scandium orthoaluminate (ScAlO$_{3}$) [P6$_{3}$cm] | r2SCAN meta-GGA | mass per unit volume: 3.89 g/cm3 | cohesive energy per atom: 6.80 eV per atom [experiment: ScAlO3 (perovskite, Pnma): density = 4.28 g/cm³]
Sb$_{5}$Te$_{4}$ [C2/m] | r2SCAN meta-GGA | flat-surface solar absorptance: 38 % | −Re(ε)/Im(ε) at a wavelength of 633 nm: 0.00 | reflectivity at 633 nm: 60 % | daylight transmittance at a film thickness of 10 nm: 12 % | reflectivity difference ΔR between polarisations at λ = 633 nm: 18 points | plasma frequency anisotropy ω$_{p}$,mid/ω$_{p}$,max along the principal axes: 0.34
CuInSn$_{2}$P$_{4}$ [I$\bar{4}$], temperature: 300 | r2SCAN meta-GGA | fractional four-phonon contribution to the inverse lifetime of heat-carrying phonons at room temperature from Boltzmann transport theory at the r2SCAN level: 17 % | r2SCAN BTE mean free path Λ$_{50}$ at 50% thermal conductivity accumulation at room temperature: 329.0 nm
caesium hexachloroplumbate(IV) (Cs$_{2}$PbCl$_{6}$) [Fm$\bar{3}$m] | r2SCAN+rVV10 | V/N: 30.8 Å³/atom [experiment: volume = 31.38 Å³/atom (diffraction)]
Nb$_{2}$PTe$_{2}$ [R$\bar{3}$m] | r2SCAN+rVV10 | ΔH$_{f}$: -0.74 eV per atom
ZnWO$_{2}$Cl$_{4}$ [Cm] | r2SCAN+D4 | V/N: 22.3 Å³/atom
Na$_{2}$CuGaP$_{2}$ [Pmmn] | r2SCAN+rVV10 | ΔH$_{f}$: -0.46 eV per atom
Cs2PoSe2 [Immm] | r2SCAN meta-GGA | static dielectric constant κ: 28.1